At the rMS-RPBEl level, La2S2Se in R-3m (remark: doubtful: it includes the strain energy of another functional's geometry) shows an enthalpy of formation of -2.0 eV per atom.
According to HSE06, the Zn-Au compound ZnAu in P4/mmm (on the lattice of TaAu) has a B0 of 75 GPa. In experiments on unstrained ZnAu (Pm-3m), the bulk modulus is 131.5 GPa (single crystal, from measured elastic constants).
According to r2SCAN, ordered Hg0.375Zn0.625S0.875Se0.125 in P3m1 has a computed energy gap of 0.6 eV.
At the PET-OMAD-S (machine-learned potential) level, RbBeSb in P63/mmc shows an elastic stiffness constant C44 of 15.97 GPa, a Voigt-Reuss-Hill Poisson ratio ν_VRH of 0.190, a longitudinal sound velocity vl (polycrystalline) of 3.941 km/s, a transverse wave speed cT in a polycrystalline solid of 2.438 km/s and a Debye temperature from elastic constants of 261.6 K.